DFT results

* NiAs-type manganese(II) telluride: RPBE mean atomic volume 25 Å³ per atom [experiment: volume = 25.70 Å³/atom (300 K, diffraction)]